With r²SCAN, we obtain for ScNbO4 (space group P21) (on the lattice of AlNbO4) a calculated energy gap of 3.42 eV. Experimentally, unstrained ScNbO4 (monoclinic wolframite-type, P2/c) has a band gap of 4.8 eV (powder, UV-vis diffuse reflectance).